Task: estimate the r2SCAN0 result for ordered InP0.75As0.25 in #38 ([100], [001] shear strain component = +4.5%).
Answer: calculated bandgap 1.61 eV

Task: estimate the PBEsol0 result for BaPbTi2O6 in P4/mmm.
Answer: calculated bandgap 3.80 eV

Task: estimate the HSE06@PBE result for NaH in Fm-3m.
Answer: calculated bandgap 4.81 eV

Q: What does r2SCAN give for BaFe2TiO6 in R3 (+2% uniaxial strain along [0001], other dimensions held)?
A: The calculated bandgap is 1.44 eV.

Q: What does HSE06@PBE give for rock-salt PbTe in #225?
A: The calculated bandgap is 1.14 eV.
As measured, it has a band gap of 0.19 eV (rock salt, 4 K, earlier experiment).

Q: What does rVV10 give for PbSnO3 in #38 (uniaxially strained by -1% along [001])?
A: The calculated bandgap is 0.98 eV.
Experiment gives unstrained PbSnO3 (Fd-3m) a band gap of 2.8 eV (powder, UV-vis diffuse reflectance).

Q: What does revPBE give for Ga3B2P3Sb2 in R3m (at 4 GPa)?
A: The calculated bandgap is 0.00 eV.

Task: estimate the PBE result for MoP in #187 (uniaxially strained by +3.6% along [11-20]).
Answer: calculated bandgap 0.00 eV
Experiment gives unstrained MoP (P-6m2) a band gap of 0 eV (a metal, no gap).

Q: What does PBE+D3(BJ) give for hcp Ag ((0001) in-plane biaxial strain of -3.6%)?
A: The calculated bandgap is 0.00 eV.
As measured, unstrained Ag (Fm-3m) has a band gap of 0 eV (a metal, no gap).

Task: estimate the PBEsol result for Al3PSb2 in P3m1 (on the lattice of Al3AsSb2) (remark: doubtful: the gap is so narrow that the bands may be crossed or inverted).
Answer: calculated bandgap 0.05 eV

Q: What does HSE06 give for CuCrHfSe4 in #10 (uniaxially strained by +1% along [001])?
A: The calculated bandgap is 0.63 eV.

Q: What does r2SCAN give for 2H-SiC ((0001) in-plane biaxial strain of -2%)?
A: The calculated bandgap is 2.43 eV.
When unstrained SiC (2H, P63mc) is measured, the band gap is 3.2 eV.

Task: estimate the HSE03 result for Sc4AsN3 in #8.
Answer: calculated bandgap 1.75 eV

Task: estimate the PW91 result for Ag2AuSn in #225.
Answer: calculated bandgap 0.00 eV

Task: estimate the GLLB-SC result for rutile GeO2 in P42/mnm.
Answer: calculated bandgap 3.18 eV
Measurements on GeO2 (P42/mnm) find a band gap of 4.68 eV (rutile, 10 K, optical absorption).

Q: What does PBE give for Hf5ZrN6 in #189?
A: The calculated bandgap is 0.00 eV.